Calculations on rhombohedral Br6Na2Ru (#148) with HISS yield a largest single-site spin moment (m_max) of 1.819 Bohr magnetons.
Calculations on LiRuF6 (P312) (+2.4% biaxial strain in the (0001) plane, other dimensions held) with LDA yield a largest single-site spin moment (m_max) of 1.486 Bohr magnetons.
Calculations on tetragonal Ba2CrNbO5S (#107) with LDA (remark: not the ground state) yield a largest single-site spin moment (m_max) of 2.708 Bohr magnetons.
Calculations on BeHgMnSe3 (Imm2) with r2SCAN (remark: not the ground state) yield a largest single-site spin moment (m_max) of 4.436 Bohr magnetons.
With PBEsol, we obtain for wolframite-type nickel molybdate (biaxial ε∥ = -2%, (010) plane) (remark: not the ground state) a largest single-site spin moment (m_max) of 1.463 Bohr magnetons, a ΔE vs. the undeformed cell of 7.480 meV atom⁻¹ and a direction-averaged in-plane stress σip (positive for tension) of -5.941 GPa. Measurements on unstrained NiMoO4 (C2/m) find an ordered moment of 1.62 μB (for Ni, 1.5 K, neutron powder diffraction).
With r2SCAN, we obtain for monoclinic Cd2ClI5Mn (#8) a largest single-site spin moment (m_max) of 4.524 Bohr magnetons.
With HSE06, we obtain for ilmenite-type MnNiO3 (biaxial ε∥ = -2%, (0001) plane) a largest single-site spin moment (m_max) of 2.649 Bohr magnetons, a ΔE vs. the undeformed cell of 10.12 meV atom⁻¹ and a direction-averaged in-plane stress σip (positive for tension) of -8.807 GPa. Experimentally, unstrained MnNiO3 (R-3) has an ordered moment of 2.2 μB (for Mn, neutron diffraction).
With HSE06, we obtain for monoclinic CrS4Sc2 (#12) a largest single-site spin moment (m_max) of 3.587 Bohr magnetons.
Calculations on CaMnF6 (R-3) (-4.5% uniaxial strain along [0001]) with TM yield a largest single-site spin moment (m_max) of 2.668 Bohr magnetons.
Calculations on rhombohedral GeTe3V (#148) with r2SCAN yield a largest single-site spin moment (m_max) of 2.097 Bohr magnetons.
Calculations on rhombohedral F6MoRb (#148) with r2SCAN+rVV10 yield a largest single-site spin moment (m_max) of 0.612 Bohr magnetons.
Calculations on rhombohedral cobalt hexafluorozirconate (#148) (at a pressure of 3 GPa) with HSE06 yield a largest single-site spin moment (m_max) of 2.741 Bohr magnetons.
Calculations on rhombohedral nickel metasilicate (#148) with HSEsol yield a largest single-site spin moment (m_max) of 1.724 Bohr magnetons.
Calculations on Na2AuCoO4 (Cm) with AM05+U yield a largest single-site spin moment (m_max) of 1.714 Bohr magnetons.
With r2SCAN, we obtain for BiCrF6 (R-3) a largest single-site spin moment (m_max) of 2.551 Bohr magnetons.
Calculations on RbOsF6 (R-3) with r2SCANh yield a largest single-site spin moment (m_max) of 1.708 Bohr magnetons.
With PBEsol+SOC, we obtain for monoclinic vanadium(II) chloride (#12) (under +4.5% shear between [010] and [001]) a largest single-site spin moment (m_max) of 2.499 Bohr magnetons and a maximum absolute site-resolved orbital moment m_orb of 0.030 Bohr magnetons.
With PBEsol+SOC, we obtain for monoclinic Ba2CuNiO4 (#12) (biaxial ε∥ = -1%, (001) plane) a largest single-site spin moment (m_max) of 0.463 Bohr magnetons and a maximum absolute site-resolved orbital moment m_orb of 0.017 Bohr magnetons.
With HSE06, we obtain for cubic F6MoNaTl2 (#225) ((111) plane strained biaxially by +2%, remaining dimensions unchanged) a largest single-site spin moment (m_max) of 2.001 Bohr magnetons, a ΔE vs. the undeformed cell of 3.639 meV atom⁻¹ and a direction-averaged in-plane stress σip (positive for tension) of 1.657 GPa.
Calculations on trigonal CrF6GeIn (#143) (-1.5% [11-20] uniaxial strain) with TASK yield a largest single-site spin moment (m_max) of 3.054 Bohr magnetons.
Calculations on TiAgF6 (P-1) with LDA yield a largest single-site spin moment (m_max) of 0.586 Bohr magnetons.
With HSE06, we obtain for orthorhombic O8Si2TiW (#44) a largest single-site spin moment (m_max) of 0.829 Bohr magnetons.
Calculations on LiNi2IO6 (R3) with LDA yield a largest single-site spin moment (m_max) of 1.350 Bohr magnetons.
Calculations on rhombohedral F6FeIn (#148) with r2SCAN+rVV10 (remark: not the ground state) yield a largest single-site spin moment (m_max) of 4.189 Bohr magnetons.